Computed values

## TaWRu4Pt2 (I4/mmm)
r2SCAN meta-GGA results
theoretical density: 16.54 g cm⁻³
average nearest-neighbour interatomic distance: 2.729 angstrom
a: 5.524 angstrom
unit-cell parameter c: 7.627 angstrom
average of the 12 shortest interatomic distances from the W site: 2.740 angstrom

## hexagonal AgTi4SnC2 (P-6m2)
r2SCAN meta-GGA results
theoretical density: 6.322 g cm⁻³
average nearest-neighbour interatomic distance: 2.328 angstrom
a: 3.105 angstrom
unit-cell parameter c: 13.90 angstrom
average of the 12 shortest interatomic distances from the Ag site: 3.028 angstrom

## hexagonal AuNiO2 (P63/mmc)
r2SCAN meta-GGA results
theoretical density: 10.48 g cm⁻³
average nearest-neighbour interatomic distance: 1.984 angstrom
a: 2.956 angstrom
unit-cell parameter c: 12.04 angstrom
average of the 6 shortest interatomic distances from the Ni site: 1.968 angstrom

## CuGa3Bi2Te2 (P-4m2)
r2SCAN meta-GGA results
theoretical density: 6.603 g cm⁻³
average nearest-neighbour interatomic distance: 2.667 angstrom
a: 4.401 angstrom
unit-cell parameter c: 12.28 angstrom
average of the 4 shortest interatomic distances from the Bi site: 2.724 angstrom

## monoclinic NbNi2Si3 (Cm)
r2SCAN meta-GGA results
theoretical density: 5.803 g cm⁻³
average nearest-neighbour interatomic distance: 2.338 angstrom
mean interatomic distance between niobium and its 10 nearest neighbouring atoms: 2.668 angstrom

## orthorhombic TiVGe4 (F222)
r2SCAN meta-GGA results
theoretical density: 7.127 g cm⁻³
average nearest-neighbour interatomic distance: 2.588 angstrom
a: 4.925 angstrom
lattice parameter b: 8.507 angstrom
unit-cell parameter c: 8.660 angstrom
average of the 10 shortest interatomic distances from the V site: 2.741 angstrom

## monoclinic In3AsSeS (C2)
DFT (PBEsol) results
theoretical density: 6.451 g cm⁻³
average nearest-neighbour interatomic distance: 2.798 angstrom
mean interatomic distance between sulfur and its 6 nearest neighbouring atoms: 2.815 angstrom
mean interatomic distance between selenium and its 6 nearest neighbouring atoms: 2.881 angstrom

## orthorhombic PrNi2SiGe (Cmcm)
DFT (PBEsol) results
remark: not the ground state
theoretical density: 7.652 g cm⁻³
average nearest-neighbour interatomic distance: 2.458 angstrom
a: 5.741 angstrom
lattice parameter b: 9.486 angstrom
unit-cell parameter c: 5.722 angstrom
average of the 4 shortest interatomic distances from the Ni site: 2.323 angstrom

## tetragonal V2MoZn (P4/nmm)
r2SCAN meta-GGA results
theoretical density: 7.661 g cm⁻³
average nearest-neighbour interatomic distance: 2.616 angstrom
a: 3.083 angstrom
unit-cell parameter c: 12.01 angstrom
average of the 14 shortest interatomic distances from the Zn site: 2.842 angstrom

## AlB2-type zirconium diboride
r2SCAN meta-GGA results
theoretical density: 6.073 g cm⁻³
average nearest-neighbour interatomic distance: 2.069 angstrom
a: 3.167 angstrom
unit-cell parameter c: 3.552 angstrom
mean interatomic distance between zirconium and its 12 nearest neighbouring atoms: 2.549 angstrom
lab value: density = 6.09 g/cm³ (X-ray density), a = 3.169, c = 3.53 Å

## monoclinic Ca2BiNbO6 (C2/m)
HSE06 hybrid DFT results
theoretical density: 5.725 g cm⁻³
average nearest-neighbour interatomic distance: 2.087 angstrom
a: 9.885 angstrom
lattice parameter b: 5.850 angstrom
unit-cell parameter c: 5.754 angstrom
lattice parameter β (conventional cell): 123.6 deg

## tetragonal Sc2Sn (I4/mmm)
DFT (PBEsol) results
theoretical density: 5.185 g cm⁻³
average nearest-neighbour interatomic distance: 3.057 angstrom
a: 3.536 angstrom
unit-cell parameter c: 10.69 angstrom
average of the 14 shortest interatomic distances from the Sc site: 3.276 angstrom

## Al4NP3 (P-4m2)
r2SCAN meta-GGA results
theoretical density: 2.567 g cm⁻³
average nearest-neighbour interatomic distance: 2.215 angstrom
a: 3.693 angstrom
unit-cell parameter c: 10.19 angstrom
average of the 4 shortest interatomic distances from the Al site: 2.253 angstrom

## tetragonal CsRbCaI4 (I4mm)
r2SCAN meta-GGA results
theoretical density: 3.594 g cm⁻³
average nearest-neighbour interatomic distance: 3.264 angstrom
a: 6.115 angstrom
unit-cell parameter c: 18.93 angstrom
first-shell ⟨d⟩ at the I site: 3.078 angstrom

## cubic MgZrRhIn (F-43m)
r2SCAN meta-GGA results
theoretical density: 7.429 g cm⁻³
average nearest-neighbour interatomic distance: 2.892 angstrom
a: 6.679 angstrom
average of the 8 shortest interatomic distances from the In site: 2.892 angstrom

## orthorhombic MoNi (Pmma)
r2SCAN meta-GGA results
theoretical density: 9.972 g cm⁻³
average nearest-neighbour interatomic distance: 2.583 angstrom
a: 4.251 angstrom
lattice parameter b: 2.605 angstrom
unit-cell parameter c: 4.652 angstrom
average of the 12 shortest interatomic distances from the Ni site: 2.623 angstrom

## trigonal Sr2CdO3 (P-3m1)
r2SCAN meta-GGA results
theoretical density: 5.916 g cm⁻³
average nearest-neighbour interatomic distance: 2.485 angstrom
a: 3.574 angstrom
unit-cell parameter c: 8.516 angstrom
average of the 6 shortest interatomic distances from the Sr site: 2.541 angstrom

## hexagonal La2CuNiSb2 (P-6m2)
r2SCAN meta-GGA results
theoretical density: 7.296 g cm⁻³
average nearest-neighbour interatomic distance: 2.788 angstrom
a: 4.394 angstrom
unit-cell parameter c: 8.762 angstrom
average of the 3 shortest interatomic distances from the Cu site: 2.537 angstrom

## cubic ordered Ga0.25Al0.75N (P-43m)
r2SCAN meta-GGA results
theoretical density: 4.027 g cm⁻³
average nearest-neighbour interatomic distance: 1.899 angstrom
a: 4.401 angstrom
average of the 4 shortest interatomic distances from the N site: 1.906 angstrom

## cubic Rb2LuAgCl6 (Fm-3m)
HSE06 hybrid DFT results
theoretical density: 3.680 g cm⁻³
average nearest-neighbour interatomic distance: 2.833 angstrom
a: 10.64 angstrom
average of the 6 shortest interatomic distances from the Lu site: 2.582 angstrom

## Nb4ZnC2S (P-6m2)
r2SCAN meta-GGA results
theoretical density: 7.242 g cm⁻³
average nearest-neighbour interatomic distance: 2.318 angstrom
a: 3.232 angstrom
unit-cell parameter c: 12.50 angstrom
average of the 3 shortest interatomic distances from the Nb site: 2.195 angstrom

## orthorhombic PbGe3 (Cmcm)
r2SCAN meta-GGA results
theoretical density: 6.497 g cm⁻³
average nearest-neighbour interatomic distance: 2.519 angstrom
a: 8.501 angstrom
lattice parameter b: 12.11 angstrom
unit-cell parameter c: 4.222 angstrom
average of the 4 shortest interatomic distances from the Pb site: 2.720 angstrom

## V3Mo3Ge2Si (P-62m)
r2SCAN meta-GGA results
theoretical density: 7.874 g cm⁻³
average nearest-neighbour interatomic distance: 2.518 angstrom
a: 6.875 angstrom
unit-cell parameter c: 3.163 angstrom
average of the 13 shortest interatomic distances from the V site: 2.826 angstrom

## tetragonal InPO4 (indium phosphate) (I41/amd)
r2SCAN meta-GGA results
theoretical density: 5.275 g cm⁻³
average nearest-neighbour interatomic distance: 1.654 angstrom
a: 6.690 angstrom
unit-cell parameter c: 5.902 angstrom
average of the 8 shortest interatomic distances from the In site: 2.256 angstrom
lab value: InPO4 (orthorhombic, Cmcm): density = 4.828 g/cm³